Simulation summary

BN₂Sc in R3̄m, No. 166 by r²SCAN => total magnetic moment per atom 0.00 Bohr magnetons per atom
SnGeTe2 in R3m by r²SCAN+rVV10 => cell volume per atom 29.5 Å3/atom
BC₈N in R3m, No. 160 by r²SCANh => total magnetic moment per atom 0.00 Bohr magnetons per atom
ClCoO₃Sr₂ in P2₁/m, No. 11 by r²SCAN+U+rVV10 => max. atomic moment 2.78 Bohr magnetons, Js 0.00 T, magnetic energy difference ΔE = E_other − EFM (lowest-energy other order) -215 meV per magnetic atom; vs experimental value: ClCoO3Sr2 (P4/nmm): ordered moment = 2.82 μB (for Co, at 3 K, by neutron diffraction, on a powder)
MgN₂Ti in R3̄m, No. 166 by r²SCAN => total magnetic moment per atom 0.00 Bohr magnetons per atom
BaBr₂O₃W in Imm2, No. 44 by r²SCAN+rVV10 => calculated lowest direct bandgap 1.92 eV
EuSiO3 in P212121 by PBE => total magnetic moment per atom 1.40 Bohr magnetons per atom
BaNO₄Pr₃ in Cmc2₁, No. 36 by PBE => ΔEf -2.62 eV/atom
MnO in Cmc21 by HSE06 => calculated lowest direct bandgap 1.94 eV, density 4.49 g/cm³; vs experimental value: MnO (rock salt, Fm-3m): density = 5.365 g/cm³ (298 K, X-ray)
Li₃O₁₂U₄ in P312, No. 149 by r²SCAN => density 7.86 g/cm³, energy relative to competing phases 30 meV/atom, E_coh per atom 6.38 eV/atom
Mn₃O₇ in P1̄, No. 2 by r²SCAN+U (remark: the magnetic order is undecided) => max. atomic moment 2.58 Bohr magnetons, Js 0.10 T, magnetic energy difference ΔE = E_other − EFM (lowest-energy other order) -3 meV per magnetic atom
Li₄Mn₂Sb₃ in Cmc2₁, No. 36 by r²SCAN => density 4.39 g/cm³, energy relative to competing phases 77 meV/atom, E_coh per atom 2.74 eV/atom, DOS(EF) 0.23 per eV per atom
Mg2SbN3 in P42/mnm by r²SCAN => density 4.17 g/cm³, energy relative to competing phases 39 meV/atom, E_coh per atom 3.88 eV/atom
rhombohedral iron trifluoride, start: r²SCAN by spin-polarised G0W0 from r²SCAN => E(lowest empty d) − E_CBM (G0W0, r2SCAN starting point) 0.00 eV
IrNbSi in F4̄3m, No. 216 by HSE06 => calculated lowest direct bandgap 1.75 eV
baddeleyite-type NbON in P21/c by an optimally tuned hybrid (PBE-based) => optimally tuned short-range exact-exchange fraction 11.6 %, spread of the Wannier function used for tuning 2.03 Å²